Experimentally, CeCr2Si2C (P4/mmm) has a volume of 14.20 Å³/atom (diffraction). When CeCr2Si2C in P4/mmm is calculated with DFT (r2SCAN), the average volume per atom is 14.3 Å3/atom.